Computed values

| crystal | symmetry | method | result | lab value |
|---|---|---|---|---|
| cubic K₃CrF₆ | Fm3̄m, no. 225 | DFT (PBEsol) | bandwidth W of the frontier d manifold 0.13 eV; dominant hopping parameter t for the frontier d bands 0.015 eV; on-site energy spread within the frontier d manifold 0.00 eV | - |
| monoclinic CsTl₄Sr₂I₉ | Cm, no. 8 | HSE06 hybrid DFT | theoretical minimum direct band gap 3.21 eV | - |
| trigonal Ge₂As₄Te₃ | P3̄m1, no. 164 | HSE06 hybrid DFT | E_g (HSE06) 0.20 eV | - |
| Mg4N2Se | R-3m | r2SCANh | net spin moment 0.00 μB/atom | - |
| trigonal RbBe₂F₅ | P321, no. 150 | r2SCAN0 | atomic volume 14.2 Å³ per atom | RbBe2F5 (P1): volume = 14.31 Å³/atom (diffraction) |
| Li2CrO3 | Immm | r2SCAN+U | calculated density 3.91 g/cm3; decomposition energy ΔE_d (compound minus competing phases) 61 meV per atom; Fermi-level density of states 0.27 per eV per atom | - |
| triclinic P₂O₂F₄ | P1̄, no. 2 | r2SCAN+D4 | calculated density 2.42 g/cm3 | - |
| Ba4Mn3MoO12 | R3m | r2SCAN+U | atomic volume 13.7 Å³ per atom | - |
| monoclinic (H₃O)Cl₂ | C2/m, no. 12 | r2SCAN+D4 | calculated density 1.61 g/cm3; decomposition energy ΔE_d (compound minus competing phases) 16 meV per atom | - |
| CeHf2O6 | P42/mnm | DFT (PBE) | net spin moment 0.00 μB/atom | - |
| RbCaAs | P4/nmm | HSE06 hybrid DFT | theoretical band gap 2.03 eV | - |
| BaMgCdAs2 | I-4m2 | HSE06 hybrid DFT | theoretical band gap 0.82 eV | - |